Simulation summary

SnCoRhCaSi (space group Imm2) / PBEsol / formation enthalpy: -0.61 eV per atom
lutetium cobalt fluoride (LuCoF5) (space group C2/c) / HSE06 / magnetic moment per atom: 0.43 Bohr magnetons per atom
cobalt germanide (CoGe) (space group P63/mmc), P63/mmc before relaxation / r²SCAN / formation enthalpy: -0.01 eV per atom
CuCNS (space group P63mc), uniaxial strain ∥ [11-20]: -4.5%, transverse dimensions constant / PBEsol / calculated direct band gap: 2.380 eV [lab value: CuCNS (rhombohedral beta-CuCNS, R3m): smallest direct gap 3.84 eV (film, UV-vis absorption)]
barium strontium tantalum oxide (Ba2SrTa2O8) (space group R-3m) / PET-OMat-S+D3(BJ) (machine-learned potential) / mean atomic volume: 17.3 Å³ per atom
SiGe5 (space group P21/m) / GFN1-xTB (tight binding) / frequency of the lowest Γ-point optical mode (negative values denote imaginary frequencies): 49.92 cm-1
MgAl2O4 spinel (space group Fd-3m), +1.5% uniaxial strain along [111] / WC / calculated direct band gap: 5.174 eV
calcium silver tin antimonide (Ca3Ag2Sn2Sb4) (space group P-3m1) / TM / density of states N(E) averaged over approximately E_F ± 0.4 eV: 0.178 states/eV per atom
GeSi4C2 (space group R3m) / HSE06 / calculated bandgap: 0.00 eV
phenanthrene (C14H10), at 3 GPa / r²SCANh / calculated direct band gap: 3.261 eV
intermetallic Nb2PtPd3 (space group Pmm2) / PBEsol+DMFT / long-time d-shell moment in the paramagnet (maximum over sites): 0.112 Bohr magnetons / largest instantaneous d-electron local moment: 1.760 Bohr magnetons / QP mass enhancement: 1.096
Zr2TaMn3 (space group P4/mmm), on the lattice of Ti2TaMn3 / PBEsol (remark: doubtful) / magnetic moment per atom: 0.00 Bohr magnetons per atom
CdCu2SiS2Se2 (space group Fmm2) / r²SCAN / frequency of the lowest Γ-point optical mode (negative values denote imaginary frequencies): 50.86 cm-1
Ir3Pb7 (space group Im-3m) / SevenNet-l3i5 (machine-learned potential) / Hill shear modulus: 16.53 GPa / isotropic Young's modulus in the Voigt–Reuss–Hill (VRH) scheme: 46.25 GPa / C11: 98.87 GPa / C12: 64.73 GPa / C44: 16.18 GPa / Poisson's ratio from the Hill-averaged bulk and shear moduli: 0.399
intermetallic PdAl2 (space group Fm-3m), -1.5% biaxial strain parallel to (110), zero out-of-plane strain / HSE06 / calculated bandgap: 0.00 eV
tungsten tantalum boride (W3TaB4) (space group Amm2), (100) plane strained biaxially by +1% / PBEsol / mean atomic volume: 10.6 Å³ per atom